Simulation summary

MACE-MPA-0 (machine-learned potential) gives CoAuIn₄ in No. 166 a volume of 22.1 Å³/atom. SevenNet-0 (machine-learned potential) gives monoclinic wolframite ScNbO₄ a volume of 12.1 Å³/atom. MACE-MPA-0 (machine-learned potential) predicts that SnGeSb₂Te₃Se₂ in No. 8 has a volume of 31.8 Å³/atom. DFT (PBEsol) predicts that NbTaV₂Se₈ in No. 2 has a volume of 20.0 Å³/atom. rVV10 predicts that Fe₂SSe in No. 11 (remark: doubtful) has a volume of 17.7 Å³/atom. SevenNet-0+D3(BJ) (machine-learned potential) predicts that Sc4Zr3O12 in R-3 has a volume of 12.2 Å³/atom. AM05 gives alpha-Sn in No. 227 a volume of 35.7 Å³/atom. In the lab, it shows a volume of 34.19 Å³/atom (diffraction). MACE-MPA-0 (machine-learned potential) predicts that GeSi₂C₂Sn in No. 156 has a volume of 15.8 Å³/atom. DFT (r2SCAN) gives Mg₃CdCu₈ in No. 115 a volume of 14.1 Å³/atom. DFT (PBEsol) gives CaPb in P4/mmm a volume of 28.7 Å³/atom. DFT (PBEsol) gives InGaZnO₄ in No. 160 a volume of 11.7 Å³/atom. DFT (PBE) predicts that Ge₃Sn₂SiN₈ in No. 166 has a volume of 11.0 Å³/atom. SevenNet-l3i5 (machine-learned potential) gives Ta₆SnSb in No. 200 a volume of 18.8 Å³/atom. DFT (PBE) predicts that Mn₃Ir in No. 194 has a volume of 11.7 Å³/atom. DFT (PBE) predicts that SnSi₃ in No. 8 has a volume of 24.0 Å³/atom. DFT (PBEsol) predicts that B20-type RhGe has a volume of 14.4 Å³/atom. Measurements on RhGe (Pnma) find a volume of 15.01 Å³/atom (diffraction). DFT (PBEsol) gives ScZr₃N in No. 63 a volume of 18.7 Å³/atom. rigid-ion Morse (force field) gives Mg₃ZnO₄ in No. 139 a volume of 9.4 Å³/atom. DFT (PBE) predicts that Al₅In₃N₈ in No. 8 has a volume of 12.5 Å³/atom. DFT (PBE) gives Ga2SbBi in I-42d a volume of 31.7 Å³/atom. rev-vdW-DF2 gives Sn₂SSe₃ in No. 11 a volume of 25.5 Å³/atom. DFT (r2SCAN) predicts that AlSb has a volume of 29.4 Å³/atom. Experiment gives it a volume of 28.86 Å³/atom (diffraction). PET-OMat-S (machine-learned potential) gives Ni₆CdHg₂Pb₃ in No. 187 a volume of 18.3 Å³/atom. DFT-LDA predicts that TiVO4 in Cmcm (remark: doubtful) has a volume of 11.4 Å³/atom. DFT (PBEsol) gives IrCoAl₂ in No. 225 a volume of 12.5 Å³/atom. EAM (force field) gives CuAl₃ in No. 166 a volume of 14.4 Å³/atom. DFT (PBEsol) predicts that Pd in Fm-3m has a volume of 14.6 Å³/atom. Experiment gives Pd (Fm-3m) a volume of 14.71 Å³/atom (diffraction). DFT (PBEsol) gives K₄Mg₃NiF₁₂ in No. 229 a volume of 12.7 Å³/atom. DFT (PBEsol) predicts that PtNiGe in No. 59 has a volume of 13.7 Å³/atom. DFT (PBEsol) gives NaLi₃Ga₄S₈ in No. 81 a volume of 21.0 Å³/atom. DFT (r2SCAN) gives PtPdSi in No. 119 a volume of 15.4 Å³/atom. PBE+D3(BJ) predicts that BeCl₂ in No. 164 has a volume of 17.3 Å³/atom. Experimentally, BeCl2 (Ibam) has a volume of 22.58 Å³/atom (diffraction).